Simulation summary

Crystal; Symmetry; System; Functional; Remark; Theoretical bandgap energy [eV]; experiment
InGaO₃; R-3, no. 148; -; PBE+D3; -; 1.81; InGaO3 (β-Ga2O3 type, C2/m): band gap = 3.3 eV (approximate)
BeCl₂; P-3m1, no. 164; nanosheet, 3 layers; LDA (VWN); -; 5.67; -
Sc₂TaNbN₄; P-6m2, no. 187; -; AM05; -; 0.00; -
chalcopyrite MgSiN₂; -; -; HSE06@PBE; -; 4.79; MgSiN2 (wurtzite-type superstructure, orthorhombic, Pna21): band gap = 5.6 eV (powder, X-ray absorption and emission spectroscopy)
NiIn2; I4/mcm; (101) surface, 10.3 Å film; DFT-PBEsol; -; 0.00; -
TiSi; -; (010)-oriented film, about 12 Å thick, with Ta for the outermost Ti; PW91; -; 0.00; -
InGa₂Al₂SbAs₄; Cm, no. 8; -; DFT (LDA); -; 0.50; -
AlV; P-6m2; (11-20) surface, 8.2 Å film; DFT-PBEsol; -; 0.00; -
PbSiO₄; Pmn2₁, no. 31; (100) surface plane, 6.0 Å film; DFT-PBE; -; 0.36; -
InN; -; (110)-oriented film, about 11 Å thick, with B for the outermost In; PBE0@PBE; -; 1.38; -
CuPt-ordered InAlP₂; -; (11-20) surface plane, 6.0 Å film; HSE06@PBE; -; 1.23; Al0.5In0.5P (alloy, F-43m): smallest direct gap = 2.61 eV (film, 6e+17 carriers per cm³, p-type cladding layer in laser structure, photoreflectance)
cadmoselite (CdSe); -; (10-10) surface plane, 7.6 Å film; HSE06@PBE; -; 2.05; bulk CdSe (P63mc): band gap = 1.7 eV (300 K)
Janus SnSSe; P3m1, no. 156; nanosheet, 2 layers; HSE06@PBE; -; 1.45; SnSSe (alloy, P-3m1): band gap = 1.59 eV (nanostructure, diffuse reflectance)
Au₃NbSe₄; P-43m, no. 215; -; HSEsol; -; 1.20; -
RhTaO₄; I4₁md, no. 109; (110) surface plane, 7.1 Å film; HSE06@PBE; -; 2.09; -
CoFe; Cmme, no. 67; (010) surface plane, 7.9 Å film; WC; -; 0.00; bulk CoFe (phase not stated): band gap = 0 eV (metallic, no gap)
zinc blende BP; F-43m, no. 216; (110) surface plane, 11.2 Å film; DFT-PBEsol; doubtful: the gap is so narrow that the bands may be crossed or inverted; 0.13; bulk BP (zinc blende, F-43m): band gap = 2.0 eV
β-Ge3N4; P63/m; (0001) surface, 7.8 Å film; HSE06@PBE; -; 1.85; -
HfZrS4; C2/m; sheet, 1 layer; PBE0@PBE; -; 2.75; -
SnSi2O6; C2; -; HSE06@PBE; -; 5.06; -
Hf₂SnS₆; C2/m, no. 12; nanosheet, 1 layer; HSE06@PBE; -; 1.97; -
Bi4Sb2STe8; C2/m; -; DFT-HSE06; -; 0.62; -
C; R-3, no. 148; (10-11) surface plane, 10.2 Å film, hydrogen-capped; DFT-PBEsol; -; 2.92; bulk C (diamond, Fd-3m): band gap = 5.47 eV
rock salt TlBr; -; -; optB88-vdW; -; 2.19; TlBr (Pm-3m): band gap = 2.68 eV
InAlS₂; -; nanosheet; DFT-PBE; -; 2.00; -
TaAsBr; R3m; sheet, 4 layers; DFT (LDA); -; 0.00; -
Ni₂MgSn; Fm-3m, no. 225; (110) surface plane, 12.9 Å film; DFT-PBE; -; 0.00; -
LiIr; P-6m2, no. 187; (11-20) surface plane, 7.9 Å film; DFT (LDA); -; 0.00; -
NbMo; -; (010)-oriented film, about 9 Å thick ({110} on the underlying cubic axes), with Re for the outermost Mo; DFT-PBEsol; -; 0.00; -
MgZnO₂; P-4m2, no. 115; -; GW (G0W0 from PBEsol); -; 3.57; Mg0.5Zn0.5O (alloy): band gap = 4.5 eV (film, metastable solid solution)
YScAl₂O₆; R3, no. 146; -; DFT-PBEsol; -; 4.54; -
ZnPbCl₆; -; nanosheet; DFT-PBEsol; -; 1.78; -